Compound; Space group; System; Theory; Result; expt.
MoVSe4; P-6m2; -; PBE+D3(BJ); "electronic density of states near the Fermi level (within about 0.2 eV) 0.248 states/eV per atom; spin polarisation of the electronic states near the Fermi level -31.53 %; largest local magnetic moment (spin contribution) 0.818 μ_B"; -
Zn3SeTe2; P3m1; -; Stillinger-Weber (force field); bulk modulus B 67 GPa; -
TaC; P6_3/mmc; -; LDA; electronic density of states near the Fermi level (within about 0.2 eV) 0.415 states/eV per atom; -
ordered Mg0.6Zn0.4O; R-3m; -; rigid-ion Morse (force field); softest optical mode frequency at q = 0 (negative if unstable) 98.71 1/cm; -
TaNb2C3; P2/m; on the lattice of TaNb2N3; PBE; electronic density of states near the Fermi level (within about 0.4 eV) 0.329 states/eV per atom; -
SnPb3Ge4; P-43m; -; MACE-MPA-0 (machine-learned potential); softest optical mode frequency at q = 0 (negative if unstable) 30.81 1/cm; -
BaTi2V2O9; Pmmn; -; PBE+U; average volume per atom 12.7 A^3/atom; -
W4S7Se; P3m1; -1% uniaxial strain along [11-20]; rev-vdW-DF2; "a-axis lattice constant 3.183 Å; lattice parameter c 25.01 Å; crystal density 7.909 g/cm³; mean nearest-neighbour distance 2.423 Å; shortest S–X distance (X in the first shell) 2.408 Å; maximum distance from S to its first-shell neighbors 2.423 Å"; -
wurtzite GaN; P63mc; -; PET-OMat-S+D3(BJ) (machine-learned potential); formation energy -0.62 eV per atom; formation enthalpy = -100 kJ/mol
Li3AuBr4; I4/mmm; -; PBE; electronic density of states near the Fermi level (within about 0.2 eV) 0.089 states/eV per atom; -
PbCdI4; P3m1; +3.6% biaxial strain in the (0001) plane, other dimensions held; revPBE+D3(BJ); "strain energy E_s 12.51 meV/atom; mean biaxial stress (tension positive) 1.394 GPa"; -
HfSiO4; P-4m2; -; PET-OMat-S (machine-learned potential); average volume per atom 10.4 A^3/atom; HfSiO4 (I41/amd): volume = 10.73 Å³/atom (diffraction)